[r²SCAN] Cr3.75V1.25Si3 [I4/mcm, #140], substitutionally disordered alloy: formation energy per atom = -0.3 eV atom⁻¹
[r²SCAN with HSE06 band edges] BaZn2(PO4)2 [P2_1/c, #14], V_Ba defect, in the growth regime where the defect forms most readily (remark: further charges may be stable): formation energy for EF in the middle of the band gap = 0.87 eV
[r²SCAN] zinc-blende GaAs [F-43m], O on As's site next to Se on As's site: E(d = 5.67 Å) − E(nearest pair) for q = +2 (lowest found) = -0.03 eV
[r²SCAN+U] BaMnFeF7 [P2_1/c, #14]: first-neighbor distance r(Fe–F) = 1.91 Å, first-neighbor distance r(Mn–F) = 2.07 Å, first-neighbor distance r(Ba–F) = 2.61 Å
[RPA+ on r²SCAN's orbitals] wurtzite AlN, diffusion of interstitial helium, neutral charge state (remark: this method missed its lab check): migration energy Em parallel to [0 0 1] = 1.78 eV
[r²SCAN] MnP-type IrSi [Pnma], (001) surface, ending in Si over Ir: work function φ = 4.8 eV [measured: IrSi (Pnma): work function = 5.08 eV (photoemission in UHV)]
[r²SCAN] Heusler Rh2CuSn [Fm-3m, #225], isolated Pt impurity (remark: it replaces Rh; with a chemical potential of -0.49 eV for the replaced atom): E_sol relative to the pure solute element = -0.59 eV
[HSE06] BiO2 [C2/c, #15], (20-1)-oriented surface, terminated by a half-occupied layer of Bi over 2 O, from the bulk band edges: EA = 4.2 eV
[r²SCAN] monoclinic HfO2 [P2_1/c, #14], V_O-N_O complex (remark: the host may rearrange around N_O–v_O(+5); the host may rearrange around N_O(+3)): binding energy of the complex (> 0 is attractive) for N_O (q = +3) + V_O (q = +2) ⇌ (N_O-V_O) (q = +5) = -0.59 eV
[HSE06] Y2OBr3 [C2/m, #12]: calculated monolayer band gap = 1.71 eV
[HSE06] diamond-cubic Ge [Fd-3m, #227], O_i-Si_Ge complex (remark: shallow levels aren't counted): only thermodynamically stable charge state = 0 e
[r²SCAN with HSE06 band edges] LiNbO3-type ZnGeO3 [R3c], interstitial H: trap level Et − Ev (0/+1) = 3.67 eV, donor ionization energy (0/+1) = 0.01 eV
[r²SCAN] Zr3InC [Cmcm, #63], (001)-oriented surface, terminated by ZrIn over Zr: work function φ = 3.9 eV
[r²SCAN+U] Ni0.083Ca0.917Nb2O6 [Pbcn], random alloy: mean magnitude of ms(Ni) inside atomic spheres = 1.72 Bohr magnetons
[r²SCAN+rVV10] SnBrCl [Pnma, #62], (001)-oriented surface, terminated by Br over Sn, from the bulk band edges: EA = 3.8 eV
[r²SCAN+rVV10 with HSE06 band edges] YSbSe3 [P2_1/m, #11], Dy_Y defect, in the growth regime where the defect forms most readily: formation energy for EF in the middle of the band gap = 0.07 eV
[r²SCAN+rVV10] C28H22CuN8O6 [P-1, #2], (101)-oriented surface, terminated by H (out of CuH6O2) over H (out of H2O), CH (out of C2H3), CN (out of C2N), N, C2H (out of C3H2), a half-occupied layer of C, CH, a half-occupied layer of C, N, CH (out of C3H2), C2N, C (out of C2N), CH2 (out of C2H3), C, CO, HO (out of H2O), CuH5O2 (out of CuH6O2) and H2O: tensile surface stress τ averaged over in-plane directions = 0.1 N/m
[r²SCAN+rVV10] LaGaBi2 [P6/mmm], Bi and Ga on each other's sites, charge: 0: swap energy ΔE_swap for two nearby atoms = 1.08 eV
[r²SCAN with HSE06 band edges] Ca2VO4Cl [Pbcm, #57], O_Cl defect: trap level Et − Ev (+1/+2) = 0.12 eV, trap depth Ec − Et (+1/+2) = 4.81 eV, trap level Et − Ev (0/+1) = 1.42 eV, donor ionization energy (0/+1) = 3.51 eV, acceptor ionization energy (−1/0) = 2.58 eV, trap depth Ec − Et (−1/0) = 2.35 eV
[r²SCAN] ZnSn2O5 [Cmcm, #63], (100)-oriented surface, terminated by ZnSn2O5 over ZnSn2O5, from the bulk band edges: E_vac − E_VBM = 6.3 eV
[HSE06] AgHgAsS3 [Cc], (010) surface, ending in S over Hg, from the bulk band edges: EA = 4.4 eV
[HSE06] ordered Mg0.25Hg0.75S [P-43m, #215], Li_Mg defect: trap level Et − Ev (−1/+1) = 0.52 eV, trap depth Ec − Et (−1/+1) = 0.85 eV
[HSE06] GaVO4 [Cmcm, #63], Si_Ga defect (remark: further charges may be stable): trap level Et − Ev (0/+1) = 3.71 eV, donor ionization energy (0/+1) = 1.06 eV
[r²SCAN] Ca2GeO4 [Pnma, #62], (110)-oriented surface, terminated by GeO over 2 O and O: E_surf = 1.4 J m⁻²